First-principles data

Within PBEsol, zincblende GaN is found to have a V/N of 11 Å³/atom. Experimentally, GaN (P63mc) has a volume of 11.52 Å³/atom (diffraction).

Within PBEsol, Zr2AlC MAX phase is found to have a V/N of 17 Å³/atom.

Within PBEsol, a two-dimensional crystal of SnSSe is found to have an electron affinity χ of 5.7 eV.

Within PBE, Mg2Cu2SiGeO8 (space group No. 44) is found to have a max. atomic spin moment ms of 0.738 Bohr magnetons.

LaLuY2O6 (space group Pm) was studied in PBEsol (remark: doubtful), where its reciprocal of the direction-averaged inverse hole effective mass equals 1.069 m_e.

Within LDA, Ba8NBi4F (space group No. 12) (remark: doubtful: the gap is so narrow that the bands may be inverted) is found to have a me* of 0.13 m_e.

Within PBE+U, NaBiHf2O6 (space group P4/mmm) is found to have a me* of 0.42 m_e.

SnGe (space group No. 69) (applied [010]–[100] shear of +0.75%) was studied in PET-OMAD-S (machine-learned potential), where its E_strain equals 0.100 meV per atom and its stress in shear equals 0.185 GPa.

Within SevenNet-l3i5 (machine-learned potential), InAlPSb (space group P-4m2) (-1% uniaxial strain along [100]) is found to have a lowest Γ-point phonon frequency excluding acoustic modes (imaginary reported as negative) of 50.80 cm^-1.

AlSb (space group No. 205) was studied in PBEsol, where its modulus of rigidity (Hill average) equals 28.08 GPa, its E_VRH equals 71.77 GPa, its C11 equals 88.44 GPa, its C12 equals 36.62 GPa and its C44 equals 29.63 GPa. Experiment gives AlSb (F-43m) a shear modulus of 31.9 GPa and a Young's modulus of 83 GPa (polycrystal, 298 K).

protoenstatite (MgSiO3) was studied in LDA, where its unit cell dimension a equals 9.209 Å, its lattice parameter b equals 8.620 Å, its unit-cell parameter c equals 5.281 Å, its theoretical density equals 3.181 g/cm³, its mean nearest-neighbor separation equals 1.692 Å and its smallest first-neighbour distance of magnesium equals 1.982 Å. In the lab, it shows a = 9.349, b = 8.929, c = 5.361 Å (diffraction, on the paper's own axes) and a density of 3.1 g/cm³ (protoenstatite, theoretical (X-ray) density).

KLaNBr (space group R3m) (-0.8% biaxial strain in the (11-20) plane) was studied in PBEsol, where its V/N equals 24 Å³/atom.

10H-SiC (space group No. 156) was studied in PBEsol, where its εs equals 11. Experiment gives SiC (α, P63mc) a static permittivity of 9.7 (298 K, DC).

Within rigid-ion Morse (force field), MgZr2O5 (space group No. 63) (biaxial ε∥ = +0.75%, (001) plane) is found to have an E_strain of 1.914 meV per atom and a direction-averaged in-plane stress σip (positive for tension) of 2.916 GPa.

Hf2ZrGeO8 (space group No. 21) was studied in HSE03, where its calculated Eg^dir equals 5.438 eV.

Ca2HfZrO6 (space group No. 225) was studied in r2SCAN, where its theoretical density equals 5.384 g/cm³, its mean nearest-neighbor separation equals 2.214 Å, its unit cell dimension a equals 8.194 Å and its average nearest-neighbor distance at the 12-coordinate Ca site equals 2.897 Å.

Within PET-OMat-S (machine-learned potential), Li2CrF6 (space group No. 136) is found to have a V/N of 11 Å³/atom. Experimentally, Li2CrF6 (P21/c) has a volume of 10.38 Å³/atom (diffraction).

Within PBE, Hf5CN4 (space group No. 166) (biaxial ε∥ = -1.6%, (0001) plane) is found to have a strain perpendicular to the (0001) plane of 1.267 %.

B4 MgO was studied in MACE-MPA-0 (machine-learned potential), where its modulus of rigidity (Hill average) equals 49.90 GPa, its E_VRH equals 131.5 GPa, its C11 equals 204.2 GPa, its C12 equals 101.5 GPa, its C13 equals 88.66 GPa and its C33 equals 141.2 GPa. Measurements on MgO (Fm-3m) find a shear modulus of 130.2 GPa (experimental value quoted from Sinogeikin and Bass) and a Young's modulus of 310 GPa (at room temperature, on a single crystal).

Within LDA, Ti4S3Se3Te2 (space group No. 6) (remark: doubtful: it includes the strain energy of another functional's geometry) is found to have a ΔEf of -1.1 eV/atom.

LiNb2O5 (space group No. 62) was studied in optB88-vdW (remark: doubtful: it includes the strain energy of another functional's geometry), where its ΔEf equals -2.8 eV/atom.

Within GLLB-SC, NaNbO3 (space group No. 38) (ε_[010] = -3%, uniaxial) (remark: doubtful) is found to have a reciprocal of the direction-averaged inverse hole effective mass of 1.682 m_e.

Within MACE-MPA-0+D3(BJ) (machine-learned potential), gamma-Li3PO4 is found to have a ΔEf of -2.6 eV/atom. In the lab, Li3PO4 (phase not stated) shows a formation enthalpy of -2095.8 kJ/mol (298.15 K).

PtPdNi2Si4 (space group No. 6) was studied in PBE, where its V/N equals 14 Å³/atom.

Re3B (space group No. 63) (ε_[100] = -1.5%, uniaxial) was studied in PBEsol, where its unit cell dimension a equals 2.839 Å, its lattice parameter b equals 9.383 Å, its unit-cell parameter c equals 7.316 Å, its theoretical density equals 19.41 g/cm³, its mean nearest-neighbor separation equals 2.216 Å and its smallest first-neighbour distance of boron equals 2.203 Å. When Re3B (Cmcm) is measured, a = 2.89, b = 9.313, c = 7.258 Å (diffraction, on the paper's own axes). When unstrained Re3B (Cmcm) is measured, the density is 19.355 g/cm³ (X-ray).

In2SeS (space group R3m) was studied in PBE+D3(BJ), where its lowest Γ-point phonon frequency excluding acoustic modes (imaginary reported as negative) equals 42.28 cm^-1.

Within r2SCAN, Pd2Ge (space group No. 194) (pressure: 4.5 GPa) is found to have a calculated energy band gap of 0.0 eV.

W3Al (space group No. 71) (ε_[001] = +1.2%, uniaxial) was studied in PBE, where its unit cell dimension a equals 3.186 Å, its lattice parameter b equals 4.450 Å, its unit-cell parameter c equals 8.959 Å, its theoretical density equals 15.13 g/cm³, its mean nearest-neighbor separation equals 2.697 Å and its smallest first-neighbour distance of aluminum equals 2.737 Å.

Within PBE, Pd (space group No. 225) is found to have a C44 of 64.71 GPa. When Pd (Fm-3m) is measured, the C44 is 71.7 GPa (single crystal).

Rb2Ge2H5Br (space group P4/mmm) was studied in PET-MAD-S 1.6 (machine-learned potential), where its ΔEf equals 0.0 eV/atom.

GaAl2As3 (space group No. 156) (biaxial ε∥ = -1.2%, (0001) plane) was studied in PBEsol, where its unit cell dimension a equals 3.974 Å, its unit-cell parameter c equals 9.908 Å, its theoretical density equals 4.270 g/cm³, its mean nearest-neighbor separation equals 2.444 Å, its smallest first-neighbour distance of aluminum equals 2.441 Å and its distance from aluminum to the furthest atom in its first coordination sphere equals 2.462 Å.

CsRbPb2Cl6 (space group No. 123) was studied in PBE+D3(BJ), where its reciprocal of the direction-averaged inverse hole effective mass equals 0.186 m_e.